- LuTaO4 (I-4m2): GGA-PBE (remark: without LO-TO splitting) highest-frequency Γ mode without LO–TO splitting 693 cm^-1
- GaN (P-6m2): GW (G0W0@PBE) calculated band gap 2.08 eV; vs measured: GaN (adamantine): band gap 3.4 eV (300 K)
- Mo3Se4Te2 (P-3m1): GGA-PBE (remark: doubtful) electronic density of states near the Fermi level (within about 0.2 eV) 0.309 states/eV per atom
- MnPO4 (Cmcm): r²SCAN (remark: doubtful: it includes the strain energy of another functional's geometry) formation energy per atom -2.31 eV per atom
- MoP (P63/mmc), initialized in the P63/mmc phase: GGA-PBEsol crystal density 7.468 g/cc, mean NN distance 2.434 angstrom, unit-cell parameter a 3.200 angstrom, unit cell dimension c 12.73 angstrom, min. NN distance for Mo 2.430 angstrom; vs measured: MoP (P-6m2): density 7.34 g/cm³
- P4SeS5 (Cm), at 2 GPa: PBE+D3(BJ) (remark: doubtful) min. optical phonon freq. at Γ (imag. as negative) 76.91 cm^-1
- SiO2 (P6222), (10-10)-plane biaxial strain: +1.5%: Tersoff (force field) mean atomic volume 14.5 Å³/atom; vs measured: unstrained SiO2 (P6222): volume 13.23 Å³/atom (diffraction)
- L12 Pt3Zn (Pm-3m): BLYP B_0 182 GPa
- Pd3Co5 (P-6m2): MACE-MPA-0 (machine-learned potential) (remark: without LO-TO splitting) highest-frequency Γ mode without LO–TO splitting 237 cm^-1
- Pt2Ni4Si3 (Amm2), uniaxial strain ε = +1% along [010]: MACE-MPA-0 (machine-learned potential) mean atomic volume 12.7 Å³/atom
- MoWTe4, two-dimensional (2D) nanosheet, biaxial strain ε_∥ = +1.6%: r²SCAN E_strained − E_unstrained 6.260 meV atom⁻¹, average in-plane stress σ_2D (+ tensile, − compressive) 1.661 N/m
- TiLiO2 (P4/mmm): CHGNet 0.3.0 (machine-learned potential) elastic constant C44 69.94 GPa, Poisson's ratio ν_H in the Hill approximation 0.338, polycrystalline longitudinal elastic wave velocity v_l 7.378 km/s, transverse sound velocity v_t of the polycrystalline aggregate 3.647 km/s, Θ_D (elastic) 589.9 K
- R8 Ge (R-3), (0001)-plane biaxial strain: +0.8%: MACE-MPA-0 (machine-learned potential) E_strained − E_unstrained 0.849 meV atom⁻¹, mean biaxial stress (tension positive) 0.770 GPa
- VTl5O5 (C2/m): PBE+U maximum site-projected spin moment 0.000 μB
- KCu4As2 (R-3m), -1.5% biaxial strain in the (0001) plane: PET-OMAD-S (machine-learned potential) mean atomic volume 17.1 Å³/atom
- Sn2ZnSrO6 (R3): GGA-PBEsol calculated min. direct gap 1.862 eV
- CdCu3S4 (P3m1): GGA-PBE mean atomic volume 19.6 Å³/atom
- PbZnO2 (P4mm): r²SCAN effective mass of electrons 0.71 m₀
- Zr5Sn3O (P63/mcm): r²SCAN unit-cell parameter a 8.446 angstrom, unit cell dimension c 5.761 angstrom, crystal density 7.728 g/cc, mean NN distance 2.699 angstrom, minimum first-shell distance around Sn 2.950 angstrom, maximum first-shell bond length around tin 3.691 angstrom
- Cu3SSe2 (P4/nmm): DFT-LDA electronic density of states near the Fermi level (within about 0.4 eV) 0.737 states/eV per atom
- AgBP2S6, two-dimensional (2D) nanosheet, biaxial strain ε_∥ = +1.5%: PBE0@PBE CBM depth below vacuum 3.90 eV
- ZnCdO2 (Pmc21), uniaxial strain ε = +1.5% along [100]: GGA-PBE maximum first-shell bond length around cadmium 2.257 angstrom, mean ε_trans -0.535 %
- ZnIr2B2 (I4/mmm): WC mean atomic volume 11.0 Å³/atom; vs measured: volume 11.08 Å³/atom (diffraction)
- Ge2Ga2Te5 (P-3m1): DFT-LDA mean atomic volume 25.8 Å³/atom